First-principles data

Calculations on the (100) CoNiSi surface (space group Pnma) with r2SCAN meta-GGA yield a WF of 4.41 eV. Calculations on the (0001) Fe2Co4GaSi surface (space group R-3m) with r2SCAN meta-GGA yield a WF of 4.59 eV. With r2SCAN meta-GGA, we obtain for the (30-1) surface of Sc5As2 (space group C2/c) a WF of 3.20 eV. Calculations on the (100) surface of ScZr2In (space group I4/mmm) with DFT (PBEsol) yield a WF of 3.69 eV. With r²SCAN+rVV10, we obtain for the (105) surface of TlSn2Se3 (space group Immm) a WF of 4.43 eV. Calculations on the (10-11) ScNb2B6 surface (space group P6/mmm) with r2SCAN meta-GGA yield a WF of 3.76 eV. With r²SCAN+rVV10, we obtain for the (10-1) Ag2TeSe2 surface (space group C2/m) a WF of 4.69 eV. Calculations on the (130) surface of CaPdIn2 (space group Cmcm) with r2SCAN meta-GGA yield a WF of 3.74 eV. Calculations on the (110) YMgCo2Ni2 surface (space group Imm2) with r2SCAN meta-GGA yield a WF of 3.98 eV. With r2SCAN meta-GGA, we obtain for the (11-20) CaCu5-type LaNi5 surface (space group P6/mmm) a WF of 3.74 eV. When LaNi5 (phase not stated) is measured, the work function is 3.47 eV (1200 to 1450 K, thermionic, at maximum emission current, thermionic emission). Calculations on the (101) YAg4Al2 surface (space group I4/mmm) with r2SCAN meta-GGA yield a WF of 4.53 eV. With r2SCAN meta-GGA, we obtain for the (10-12) hexagonal MnSb surface a WF of 4.38 eV. Calculations on the (11-22) LiAcBi surface (space group P-6m2) with DFT (PBEsol) yield a WF of 3.04 eV. Calculations on the (01-11) Co2Al2Si surface (space group P-3m1) (ISPIN = 1) with r2SCAN meta-GGA yield a WF of 4.58 eV. With r2SCAN meta-GGA, we obtain for the (101) surface of RuO2 (space group P42/mnm) a WF of 5.31 eV. In the lab, RuO2 (tetragonal, P42/mnm) shows a work function of 5.2 eV. Calculations on the (01-12) Fe2Ge3 surface (space group R-3c) with r2SCAN meta-GGA yield a WF of 4.60 eV. Calculations on the (114) HfNi2Si3 surface (space group I4/mmm) (ISPIN = 1) with r2SCAN meta-GGA yield a WF of 4.46 eV. With r2SCAN meta-GGA, we obtain for the (301) Ti7W8 surface (space group P42/mnm) a WF of 3.86 eV. With r2SCAN meta-GGA, we obtain for the (010) Ba2Al3Si surface (space group Pmm2) a WF of 2.42 eV. Calculations on the (110) Ca2SnGe2 surface (space group P4/mbm) with r2SCAN meta-GGA yield a WF of 3.60 eV. With r2SCAN meta-GGA, we obtain for the (211) bcc Cr surface a WF of 3.95 eV. Experiment gives Cr (Im-3m) a work function of 4.5 eV. With r2SCAN meta-GGA, we obtain for the (10-2) Ti6BN3 surface (space group P21/m) a WF of 4.54 eV. With r2SCAN meta-GGA, we obtain for the (010) surface of HfTi2N2 (space group Immm) a WF of 3.06 eV. With r2SCAN meta-GGA, we obtain for the (10-10) Bi6ZrO12 surface (space group R-3) a WF of 5.14 eV. Calculations on the (110) Mg2Co5B4 surface (space group Pbam) with r2SCAN meta-GGA yield a WF of 4.41 eV. With r2SCAN meta-GGA, we obtain for the (011) Zr3Mn4Ge4 surface (space group Immm) a WF of 3.39 eV. Calculations on the (331) Ho6Tl2C surface (space group Fm-3m) with r2SCAN meta-GGA yield a WF of 3.33 eV. Calculations on the (10-1) surface of Pm3CO2 (space group C2/c) with r2SCAN meta-GGA yield a WF of 1.75 eV. Calculations on the (100) VFe surface (space group Fd-3m) with r2SCAN meta-GGA yield a WF of 4.21 eV. With r2SCAN meta-GGA, we obtain for the (10-11) Ti6Al2C surface (space group P-3m1) a WF of 3.83 eV. Calculations on the (11-1) surface of V5C2 (space group C2/m) with r2SCAN meta-GGA yield a WF of 3.91 eV. With r2SCAN meta-GGA, we obtain for the (100) surface of Nb5GaSb2 (space group I4/mcm) a WF of 4.18 eV.